NbCuO$_{3}$ (C2/m, no. 12), (100) face, 7.6 Å film by HSE06 -> theoretical lowest direct band-gap energy E$_{dir}$ 2.701 eV [lab value: bulk NbCuO3 (Pc): band gap 1.57 eV (powder, diffuse reflectance)]
NbAs$_{2}$ (C2/m, no. 12) by HSEsol (remark: doubtful: the gap is so narrow that the bands may be crossed or inverted) -> theoretical lowest direct band-gap energy E$_{dir}$ 0.381 eV
Ga2Al3PAs4 (I-4m2), (100) surface, 6.0 Å film by PBEsol -> theoretical lowest direct band-gap energy E$_{dir}$ 0.590 eV
GeBiSbTe4 (C2/m, #12), nanosheet, 1 layer by HSE06 -> theoretical lowest direct band-gap energy E$_{dir}$ 1.279 eV [lab value: bulk GeBiSbTe4 (trigonal, R-3m): band gap 0.2 eV]
chalcopyrite InCuSe$_{2}$ by HSE06 -> theoretical lowest direct band-gap energy E$_{dir}$ 0.773 eV [lab value: band gap 0.99 eV (chalcopyrite)]
ordered GeTe$_{0.5}$Se$_{0.5}$ (R3m, no. 160), (11$\bar{2}$0) face, 10.1 Å film by HSE06 -> theoretical lowest direct band-gap energy E$_{dir}$ 1.038 eV
CdSb (Pbca, no. 61), (010) face, 12.4 Å film by r2SCAN -> theoretical lowest direct band-gap energy E$_{dir}$ 0.857 eV
GaAl2Sb2As (Imm2), (100) surface, 4.3 Å film by HSE06@PBE -> theoretical lowest direct band-gap energy E$_{dir}$ 2.287 eV
InBr (Cmcm), sheet, 2 layers by PBE0@PBE -> theoretical lowest direct band-gap energy E$_{dir}$ 2.830 eV [lab value: bulk InBr (Cmcm): smallest direct gap 2.33 eV (2 K, polarised reflection)]
Mg$_{3}$SSe$_{2}$ (I$\bar{4}$m2, no. 119), (100) face, 6.2 Å film by HSE06@PBE -> theoretical lowest direct band-gap energy E$_{dir}$ 3.707 eV
anatase-type ZrO$_{2}$ by HSE06 -> theoretical lowest direct band-gap energy E$_{dir}$ 5.767 eV [lab value: ZrO2 (monoclinic, P21/c): smallest direct gap 5.3 eV (electron energy loss spectroscopy)]
MoW$_{2}$Si$_{6}$ (C222, no. 21) by HSEsol -> theoretical lowest direct band-gap energy E$_{dir}$ 1.030 eV
ordered ZnS$_{0.25}$Se$_{0.75}$ (R3m, no. 160), (11$\bar{2}$0) face, 9.8 Å film by r²SCANh -> theoretical lowest direct band-gap energy E$_{dir}$ 3.118 eV
beta-GaSe by HSE06@PBE -> theoretical lowest direct band-gap energy E$_{dir}$ 1.593 eV [lab value: smallest direct gap 1.97 eV (powder, diffuse reflectance)]
ZnInAlS4 (R3m) by HSE06 -> theoretical lowest direct band-gap energy E$_{dir}$ 2.372 eV
orthorhombic ZnGeN2 (Pna21), (100) surface, 13.6 Å film by HSE06@PBE -> theoretical lowest direct band-gap energy E$_{dir}$ 2.332 eV [lab value: bulk ZnGeN2 (Pna21): band gap 3.4 eV (photoluminescence)]
Pt$_{2}$Zr$_{2}$GeSi (R3m, no. 160) by HSE06@PBE -> theoretical lowest direct band-gap energy E$_{dir}$ 2.055 eV
MgZnO2 (P3m1), (11-20) surface, 6.6 Å film by HSE06@PBE -> theoretical lowest direct band-gap energy E$_{dir}$ 3.924 eV [lab value: MgZnO2 (alloy, P63mc): band gap 4.5 eV (film)]
ordered Sn$_{0.5}$Ge$_{0.5}$O$_{2}$ (P2/c, no. 13) by r2SCAN -> theoretical lowest direct band-gap energy E$_{dir}$ 1.877 eV
Al$_{2}$InSb$_{3}$ (P3m1, no. 156), (11$\bar{2}$0) face, 9.0 Å film by PBE -> theoretical lowest direct band-gap energy E$_{dir}$ 1.188 eV
PbGeSSe (Pmn2$_{1}$, no. 31), (100) face, 10.2 Å film by HSE06 -> theoretical lowest direct band-gap energy E$_{dir}$ 1.203 eV
SnCdSrH$_{2}$ (P3m1, no. 156), (11$\bar{2}$0) face, 7.1 Å film by PBEsol -> theoretical lowest direct band-gap energy E$_{dir}$ 0.699 eV
ordered Cs$_{0.5}$K$_{0.5}$F (P4/mmm, no. 123) by PBEsol -> theoretical lowest direct band-gap energy E$_{dir}$ 5.194 eV
ordered Cd$_{0.5}$Hg$_{0.5}$Te, (11$\bar{2}$0)-oriented film, about 9 Å thick ({110} on the underlying cubic axes) by HSE06 -> theoretical lowest direct band-gap energy E$_{dir}$ 1.639 eV